Simulation summary

When In4GaP5 (I-4) (-3% uniaxial strain along [100]) is calculated with HLE17, the calculated band gap is 1.0 eV. In the lab, unstrained Ga0.2In0.8P (alloy, F-43m) shows a band gap of 1.54 eV (single crystal, 300 K, direct, absorption).
We ran HSE06+D3 on GaAlSeS (P3m1) and found that its calculated band gap is 2.3 eV.
When YHOSe (P21/m) is calculated with evGW@r2SCAN, the calculated band gap is 4.2 eV.
When TaW7 (P4/mmm) is calculated with vdW-DF-cx, the calculated band gap is 0.0 eV.
We ran HSE06 on La4SnPb3O4 (I4mm) and found that its calculated band gap is 0.0 eV.
When CsCl-type PdLi (Pm-3m) is calculated with HSEsol, the calculated band gap is 0.0 eV.
When Sr2HgP2 (I4/mmm) is calculated with r2SCAN0, the calculated band gap is 1.6 eV.
When zinc metavanadate (ZnV2O6) (C2) ([010]–[001] shear strain: +5.4%) is calculated with LDA, the calculated band gap is 2.5 eV. As measured, unstrained ZnV2O6 (C2/m) has a band gap of 2.09 eV (powder, diffuse reflectance).
When high-temperature Ru2Ge3 (-1.5% (001) biaxial strain) is calculated with HSE06, the calculated band gap is 0.8 eV. Experiment gives unstrained Ru2Ge3 (tetragonal (high-temperature), P-4c2) a band gap of 0.34 eV (high-temperature phase, from resistivity, resistivity vs temperature).
We ran HSE06 on Zr2In2N (R-3m) and found that its calculated band gap is 0.0 eV.
When RbAgMg2Sb2 (P4mm) is calculated with r²SCAN, the calculated band gap is 0.0 eV.
We ran r²SCAN on LiCu3 (Pm-3m) ([110]–[001] shear strain: +1.2%) and found that its calculated band gap is 0.0 eV.
When TlPF4 (C2) is calculated with HSE06, the calculated band gap is 5.3 eV.
When Ga7P3Bi2Sb2 (R3m) is calculated with LDA, the calculated band gap is 0.0 eV.
When NaH2N (P-421m) (-1.5% biaxial strain parallel to (001), zero out-of-plane strain) is calculated with HSE06+D3, the calculated band gap is 4.2 eV.
We ran r²SCAN on Mg3Co2Cu (Cmmm) and found that its calculated band gap is 0.0 eV.